Simulation summary

With PBEsol, we obtain for C3 Ge2 Sn5 in I-4m2 a mean density of states in a window of roughly ±0.2 eV centred on E_F of 0.172 states/eV per atom. With r²SCAN+rVV10, we obtain for Mg1 S6 Se1 Zn6 in R3m a formation enthalpy of -1.08 eV/atom. Calculations on BaAl2S4 in Cccm with PET-MAD-S 1.6+D3(BJ) (machine-learned potential) yield a volume per atom of 25.3 Å3/atom. With HSE06, we obtain for Au3 Ta1 in P6_3/mmc (remark: doubtful: it includes the strain energy of another functional's geometry) a formation enthalpy of 0.12 eV/atom. With LDA, we obtain for Fe2 In1 Y3 in P4/mmm a net magnetization of 0.38 μB/atom. With r2SCAN, we obtain for Ta1 V1 in P4/nmm (remark: doubtful) a phonon-limited basal-plane resistivity at 300 K of 34.47 μΩ-cm, a c-axis electron-phonon resistivity at 300 K of 45.11 μΩ-cm, an electron-phonon coupling parameter of 1.601 and an electron MFP at 300 K of 1.428 nm. When Ta0.5V0.5 (alloy, Im-3m) is measured, the electron–phonon coupling constant is 0.558 (by McMillan's formula, McMillan formula). Calculations on Ca4Pt in Pm-3m (on the lattice of Ca4Ni) with HSE06 yield a computed bandgap energy of 0.00 eV. With PBEsol, we obtain for ZrIrSb in F-43m a C44 of 78.19 GPa, a Voigt-Reuss-Hill Poisson ratio ν_VRH of 0.303, a polycrystalline longitudinal sound velocity of 4.956 km s⁻¹, an aggregate shear-wave velocity V_S of 2.636 km s⁻¹ and a θ_D from elastic constants of 319.0 K. Experimentally, it has a longitudinal speed of sound of 4.479 km/s (polycrystal, 97% dense, 295 K, ultrasonic measurement), a transverse speed of sound of 2.486 km/s (polycrystal, 97% dense, 295 K, ultrasonic measurement) and a Debye temperature of 297 K (polycrystal, 97% dense, from elastic constants, from ultrasonic sound speeds). With PET-OMAD-S (machine-learned potential), we obtain for Be1 Pb1 Sb2 in I-42d ((100) biaxial strain, ε = +2%) a lowest ω_opt(Γ) (< 0 if imaginary) of 45.57 cm⁻¹. Calculations on Hg1 Sc2 Se4 in P-42m with r2SCAN yield a formation enthalpy of -1.26 eV/atom. With PBEsol, we obtain for AlTaO4 in C2/m (on the lattice of GaTaO4) a computed bandgap energy of 4.11 eV. With r²SCAN+D3(BJ), we obtain for Cl6 Cu2 Sn1 in R3 a lowest ω_opt(Γ) (< 0 if imaginary) of 65.06 cm⁻¹. With HSE06, we obtain for Sc3AgGa2 in P4/mmm a lowest ω_opt(Γ) (< 0 if imaginary) of 84.50 cm⁻¹. Calculations on ordered Ta0.75Nb0.25 in Cmcm with r²SCAN-L yield a mean density of states in a window of roughly ±0.2 eV centred on E_F of 1.329 states/eV per atom. Calculations on Al2 As2 In1 N1 in Imm2 ((100) biaxial strain, ε = -1.5%) with HSE06 yield a d_max from N to its first coordination shell of 1.855 Å and a strain component in the direction normal to (100) of 1.042 %. Calculations on Po3 S5 Se1 in P1 with HSE06+D3(BJ) yield a harmonic mean of the directional hole effective masses of 0.237 m0, a highest Γ-point phonon frequency of the simulation cell of 457.8 cm⁻¹ and a mixing energy relative to PoSe2 and PoS2 in the C2/m structure of 4.781 meV per atom. With r2SCAN, we obtain for Ca1 Mg1 Sn1 in Pnma a θ_D from elastic constants of 328.5 K. With BEEF-vdW, we obtain for Ag3 Ba1 Si1 in R3m a mean density of states in a window of roughly ±0.2 eV centred on E_F of 0.385 states/eV per atom. With PET-OMAD-S (machine-learned potential), we obtain for W4Mo in Fmmm (+2.4% uniaxial strain along [010]) a volume per atom of 15.8 Å3/atom. With PET-MAD-S 1.6 (machine-learned potential), we obtain for Ca5TeSe4 in Immm (at 1 GPa) a volume per atom of 26.9 Å3/atom. Calculations on Mg2V2O7 in C2/m with r²SCAN+D3(BJ) yield a formation enthalpy of -2.77 eV/atom. When Mg2V2O7 (phase not stated) is measured, the formation enthalpy is -2836 kJ/mol (298 K). Calculations on Bi2 Hf3 in R-3m with PET-OMat-S (machine-learned potential) (remark: without LO-TO splitting) yield a highest Γ-point phonon frequency of 153 cm⁻¹. With HSE06, we obtain for As3 Ga1 In4 P2 in Imm2 ((001) biaxial strain, ε = +2%) a computed minimum direct band gap of 0.672 eV, a strain energy of 5.923 meV per atom and an average in-plane stress (tensile positive) of 1.775 GPa. Calculations on Au1 Cs1 F4 Rb2 in Imm2 with SG4 (remark: doubtful: it includes the strain energy of another functional's geometry) yield a formation enthalpy of -1.95 eV/atom. With r2SCAN, we obtain for C2 Cr2 Sr1 in I4/mmm a mean density of states in a window of roughly ±0.2 eV centred on E_F of 0.451 states/eV per atom, a spin polarisation near the Fermi level of 24.42 % and a maximum local spin moment of 1.841 μ_B. With MACE-MPA-0 (machine-learned potential), we obtain for Cu1 Sc1 Te2 in R3m (remark: without LO-TO splitting) a highest Γ-point phonon frequency of 216 cm⁻¹. With r2SCAN, we obtain for Mo2Ta2C3 in C2/m a lowest ω_opt(Γ) (< 0 if imaginary) of 124.0 cm⁻¹. With PBEsol, we obtain for ordered Ge0.375Si0.625 in R3m a volume per atom of 21.0 Å3/atom. Calculations on HfTi5C6 in P-3m1 with PET-OMat-S (machine-learned potential) yield a C44 of 167.8 GPa, a Voigt-Reuss-Hill Poisson ratio ν_VRH of 0.225, a polycrystalline longitudinal sound velocity of 8.438 km s⁻¹, an aggregate shear-wave velocity V_S of 5.025 km s⁻¹ and a θ_D from elastic constants of 753.5 K. Calculations on Al1 Ru3 Ti2 in P4/mmm with PET-OMat-S (machine-learned potential) yield a formation enthalpy of -0.75 eV/atom. Calculations on Ga1 Hf1 Ti2 in P4/mmm with WC (remark: doubtful) yield an average band velocity magnitude at E_F of 2.316 10⁵ m/s. Calculations on Ca1 Mg1 Te2 in P4/mmm with PBEsol yield a formation enthalpy of -1.20 eV/atom.